Computed values

formula; space group; case; method; remark; conduction band minimum below the vacuum level [eV]; expt.
tetragonal AgI; -; isolated sheet, 1 layer; PBE+D3(BJ); -; 3.60; -
Mg2AsCl (11-20); No. 160; 10.9 Å film; LAK; -; 3.34; -
magnesium zinc cadmium telluride (Mg3Zn2CdTe6); No. 157; (10-10) face, 20.1 Å film; DFT (PBEsol); -; 3.80; -
HfSSe; No. 12; isolated sheet, 5 layers; r2SCAN+D3(BJ); -; 5.14; -
Pb2CdS2Se (10-10); No. 164; 14.2 Å film; DFT (LDA); -; 4.25; -
wurtzite MgTe (11-20); -; 13.8 Å film; DFT (PBE); -; 3.30; -
Sb2SeTe2; R3m; sheet, 2 layers; r2SCAN+D3(BJ); doubtful; 4.88; -
SiCO4; -; (010) surface slab, about 8 Å thick (on the ordered crystal's own axes), with Se for the outermost O; hybrid DFT (HSE06); -; 3.19; -
In3P2As (100); No. 44; 6.3 Å film; DFT (PBEsol); -; 4.63; -
sodium niobium oxide (NaNbO3); No. 161; (11-20) face, 11.0 Å film; HSE06@PBE; -; 3.24; -
HfPtS2Se2; No. 6; isolated sheet, 1 layer; DFT (r2SCAN); doubtful; 5.22; -
ordered AlP0.5As0.5 (11-20); No. 156; 3.9 Å film; HSE06@PBE; -; 3.43; -
ordered In0.5Ga0.5Se; No. 156; isolated sheet, 2 layers; PBEsol+D3(BJ); -; 4.48; -
SnGe2N4 (010); No. 11; 8.1 Å film; PBE0@PBE; -; 5.15; -
TiSSe; P63mc; sheet, 1 layer; PBE+D3(BJ); -; 5.67; -
TiSn3S7Se; -; sheet; DFT (PBE); -; 5.95; -
tin hafnium oxide (SnHfO3); No. 148; isolated sheet, 1 layer; DFT (r2SCAN); -; 1.89; -
magnesium cadmium zinc sulfide (MgCd2ZnS4); No. 156; (11-20) face, 4.0 Å film; DFT (PBEsol); -; 3.56; -
beta-Ga2O3; C2/m; (100) surface, 17.7 Å film; DFT (LDA); -; 4.92; electron affinity 4 eV (single crystal, (100) face, photoemission spectroscopy)
beta-GaS; P63/mmc; sheet, 4 layers; PBEsol+D3(BJ); -; 4.05; -
rubidium potassium copper oxide (RbKCu2O4); No. 38; (010) face, 4.7 Å film; PW91; -; 2.15; -
Cd6Te5Se (10-10); No. 157; 6.9 Å film; DFT (PBEsol); -; 3.87; -
Na2HF (110); No. 123; 7.0 Å film; HSE06@PBE; -; 0.69; -
aluminum chloride (AlCl3); No. 12; isolated sheet, 1 layer; r2SCAN+rVV10; -; 2.04; -
ordered Sn0.5Si0.5O2 (100); No. 31; 7.4 Å film; DFT (PBE); -; 5.79; -
wurtzite InSb; P63mc; (11-20) surface, 4.5 Å film; DFT (LDA); -; 3.93; InSb (phase not stated): electron affinity 4.59 eV (77 K)
zinc selenide (ZnSe); -; (110) face, 4.0 Å film; PBE+D4; -; 3.29; electron affinity 4.12 eV ((110) face, photoemission ionisation energy minus band gap)
cubic CsO4Cl; F-43m; (110) surface, 8.6 Å film; DFT (PBE); doubtful: the cell's symmetry or starting geometry may have kept it from a lower structure; 1.84; -
ordered AlP0.5Sb0.5 (11-20); No. 156; 6.1 Å film; PBE+D3(BJ); -; 4.56; -
InGaSSe; P-3m1; sheet, 1 layer; r2SCAN+rVV10; doubtful; 4.34; -
GaAlN2; P3m1; (11-20) surface, 6.3 Å film; r2SCAN+rVV10; -; 3.56; -
In6P3SbAs2; P31m; (10-10) surface, 12.8 Å film; r2SCAN+rVV10; -; 3.99; -